When Cs15TlTa8I48 in Cm is calculated with r2SCAN+rVV10, the largest atomic moment is 0.69 μB, the magnetisation is 0.03 T and the lead of parallel spins over the best other order is 2 meV per magnetic atom. We ran r²SCAN on YbMn$_2$Sb$_2$ in P$\bar{3}$m1, #164 and found that its largest atomic moment is 4.20 μB, its magnetisation is 0.00 T, its size of the spin polarisation at Fermi level is 0.00 % and its lead of parallel spins over the best other order is -218 meV per magnetic atom. Experiment gives it an ordered moment of 3.6 μB (trigonal CaAl2Si2-type, for Mn, neutron diffraction). When Ho$_3$CoO$_6$ in Cmc2$_1$, #36 is calculated with r2SCAN+U (remark: 4f moments left out), the largest atomic moment is 2.78 μB, the magnetisation is 0.36 T and the lead of parallel spins over the best other order is 1 meV per magnetic atom. When Co$_2$P$_2$O$_7$ in P2$_1$/c, #14 is calculated with r2SCAN+U+rVV10, the largest atomic moment is 2.62 μB, the magnetisation is 0.00 T and the lead of parallel spins over the best other order is -3 meV per magnetic atom. We ran r2SCAN+rVV10 on Sc3TiO6 in R-3 (remark: the magnetic order is undecided) and found that its largest atomic moment is 0.66 μB, its magnetisation is 0.10 T and its lead of parallel spins over the best other order is 0.0 meV per magnetic atom. We ran r2SCAN+U on Cu$_{20}$CrO$_{12}$(AsO$_4$)$_7$ in P1, #1 (remark: the magnetic order is undecided) and found that its largest atomic moment is 0.71 μB, its magnetisation is 0.04 T and its lead of parallel spins over the best other order is -20 meV per magnetic atom. We ran r²SCAN on CsFe2S3 in Cmcm and found that its largest atomic moment is 3.11 μB, its magnetisation is 0.00 T and its lead of parallel spins over the best other order is -494 meV per magnetic atom. When Ti$_3$Pd$_2$ in P4/mmm, #123 is calculated with r²SCAN (remark: the magnetic order is undecided), the largest atomic moment is 0.68 μB, the magnetisation is 0.08 T, the size of the spin polarisation at Fermi level is 2 % and the lead of parallel spins over the best other order is -7 meV per magnetic atom. When Sc$_2$VTe$_4$ in Cm, #8 is calculated with r²SCAN, the largest atomic moment is 2.49 μB, the magnetisation is 0.00 T and the lead of parallel spins over the best other order is -21 meV per magnetic atom. When LaMnSi in P4/nmm, #129 is calculated with r²SCAN, the largest atomic moment is 3.64 μB and the lead of parallel spins over the best other order is -146 meV per magnetic atom. As measured, it has an ordered moment of 3.27 μB (for Mn, at 1.4 K, by neutron diffraction, on a polycrystal). We ran r2SCANh on Al$_7$W$_8$TcO$_{32}$ in Cm, #8 (remark: the magnetic order is undecided) and found that its largest atomic moment is 1.51 μB and its magnetisation is 0.05 T. We ran r²SCAN on YZrSn in P4/nmm (remark: the magnetic order is undecided) and found that its largest atomic moment is 0.12 μB, its magnetisation is 0.02 T, its size of the spin polarisation at Fermi level is 20 % and its lead of parallel spins over the best other order is 1 meV per magnetic atom.